DFT results

- (100) VFrTe2 surface in C2/c, 11.3-Å-thick slab: r²SCAN net spin moment 0.5 μ_B/atom
- VMoWSe6 in Cm, two-dimensional crystal, 2 ML: LDA net spin moment 0.1 μ_B/atom
- FeCoPt6 in Fm-3m: PBEsol+SOC net spin moment 0.9 μ_B/atom
- UAsS in P4/nmm: r²SCAN net spin moment 0.8 μ_B/atom; vs experiment: saturation moment per atom 0.39 μB (4.2 K, spontaneous moment from easy-axis magnetisation)